- W3O8 (Cmmm): r2SCAN+U mean atomic volume 11.5 Å³ per atom
- Ca4YPt5 (P4/mmm): r2SCAN meta-GGA mean atomic volume 21.0 Å³ per atom
- Yb2NCl3 (P-1): r2SCAN meta-GGA mean atomic volume 22.8 Å³ per atom
- tungsten diselenide (P-6m2): r2SCAN+rVV10 mean atomic volume 22.6 Å³ per atom [experiment: WSe2 (P63/mmc): volume = 20.15 Å³/atom (diffraction)]
- Mn2FeGeN (P4/mmm): r2SCAN meta-GGA mean atomic volume 12.2 Å³ per atom
- Ba3CeCr2O9 (C2): r2SCAN+U mean atomic volume 13.7 Å³ per atom
- Sb3AsTe3 (R-3m): r2SCAN+rVV10 mean atomic volume 30.6 Å³ per atom
- Ta2Ni7 (C2/m): r2SCAN meta-GGA mean atomic volume 11.8 Å³ per atom